Calculated properties

derived from r2SCAN and from the RPA on the volume (on r2SCAN's orbitals) run on AgAlTe2 in I-42d finished: RPA contraction = 0.7 %
r2SCAN+DMFT at 600 K with a fixed double counting, paramagnetic run on CaCo2GeN in Cmcm finished: DMFT gap in the paramagnetic phase = 0.0 eV, DFT+DMFT mass enhancement factor = 1.36, Sommerfeld coefficient γ per formula unit from DMFT = 6.0 mJ/(mol K²), largest DMFT instantaneous on-site magnetic moment (z component) = 1.45 μB, maximum single-axis long-lived local moment of the paramagnetic phase from DMFT = 0.17 μB
r2SCAN run on perovskite KMgF3 in Pm-3m finished: shear modulus of elasticity = 51.5 GPa, elastic modulus = 127 GPa [expt.: shear modulus 48.8 GPa]
r2SCAN run on LaMg3Ni in P21/m finished: theoretical band gap = 0.00 eV
the relaxation of a second structure type (r2SCAN+rVV10) run on RbBeAs in P63/mmc finished: DFT energy gap shift ΔE_g on adopting the C1_b (half-Heusler) structure = -0.36 eV, volume change on transformation to the half-Heusler structure = -1.5 %
r2SCAN run on BaCo5As3 in Cmcm finished: shear modulus of elasticity = 61 GPa, elastic modulus = 149 GPa
r2SCAN run on K4BaNb5O15 in C2/m finished: net spin moment = 0.00 Bohr magnetons per atom
r2SCAN run on Mn2Ir4GaGe in R-3m finished: maximum local magnetic moment = 3.77 μB, saturation magnetic polarisation J_s = 0.95 T, absolute DOS spin polarization at E_F = 80 %, energetic preference for ferromagnetism over the lowest-lying alternative ordering = 101 meV per magnetic atom
r2SCAN+U run on Li2Cu5Si4O14 in P-1 finished: maximum local magnetic moment = 0.73 μB, saturation magnetic polarisation J_s = 0.00 T, energetic preference for ferromagnetism over the lowest-lying alternative ordering = -6 meV per magnetic atom
r2SCAN+rVV10 run on CuInTeS in I212121 finished: calculated density = 5.58 g cm⁻³, signed distance to the hull of all other phases (positive above) = 47 meV per atom, cohesion energy = 3.53 eV atom⁻¹
r2SCAN+rVV10 run on alpha-bismuth telluride finished: formation enthalpy = -0.27 eV atom⁻¹ [expt.: formation enthalpy -79.21 kJ/mol (powder, 298 K, EMF of concentration cells)]
r2SCAN+rVV10 run on LiSiBO4 in I-4 finished: formation enthalpy = -2.81 eV atom⁻¹